First-principles data

Formula	Space group	System	Functional	Mean atomic volume [Å^3/atom]	experiment
MnRh3B2C2	P-6m2	-	MS2	10	-
cubic perovskite SrNbO3	-	-	PBEsol	13	SrNbO3 (Pnma): volume 13.07 Å³/atom (diffraction)
AlB2-type YB2	-	biaxially strained by +1.6% in the (0001) plane	PBE	12	unstrained YB2 (P6/mmm): volume 12.12 Å³/atom (diffraction)
MnCoPd3Fe3	P-4m2, #115	-	PBEsol	13	-
wurtzite GaN	P63mc	-	RPBE+D3	12	volume 11.52 Å³/atom (diffraction)
ZrTiO4	I-4m2, #119	+1.5% uniaxial deformation along [001]	rigid-ion Morse (force field)	13	-
infinite-layer CaCuO2	-	biaxially strained by +3.6% in the (001) plane	MACE-MPA-0 (machine-learned potential)	13	-
γ'-MoC	-	-	PBEsol	10	-